First-principles data

formula; space group; case; functional; remark; result; expt.
C30H32N2O2; P-1; at 3 gigapascals; HSE06+D3(BJ); doubtful: the cell isn't fully relaxed; volume per atom 7.4 A^3/atom; C30H32N2O2 (P-1) at ambient pressure: volume 9.14 Å³/atom (293 K, diffraction)
Ru2IrCo3Ni2; Pmmm; (001) biaxial strain, ε = +0.75%; PBEsol+DMFT; -; "largest paramagnetic-state d-shell local moment at long times 0.914 μB; maximum short-time (τ = 0) d-shell moment 1.659 μB; quasiparticle mass enhancement 1/Z 1.935"; -
Ag2Cu2TiS4; I-42m; -; DFT (LDA); -; volume per atom 18.4 A^3/atom; -
GeBiSbSe4; -; sheet; DFT (LDA); -; calculated band gap 0.00 eV; -
TaRuCoGa; F-43m; (111) biaxial strain, ε = +2%; OFR2; -; volume per atom 14.0 A^3/atom; -
CoSeS; Pmn21; no spin; DFT (r2SCAN); -; calculated band gap 0.00 eV; -
Ti8Ge; I4/mmm; +1% uniaxial strain along [110]; DFT (PBEsol); -; "DOS within ~0.2 eV of E_F 1.206 states/eV per atom; energy difference ΔE with respect to the unstrained lattice 0.480 meV/atom; uniaxial stress (tension positive) 0.872 GPa"; -
Cs2HfBr5I; I4mm; +2% biaxial strain in the (110) plane; hybrid DFT (HSE06); -; "lattice parameter a 7.997 Å; c 11.51 Å; crystallographic density D_x 4.382 g/cc; mean nearest-neighbour (NN) spacing 2.943 Å; shortest bond length from Cs to its first coordination sphere 3.998 Å; distance from cesium to the furthest atom in its first coordination sphere 4.086 Å"; -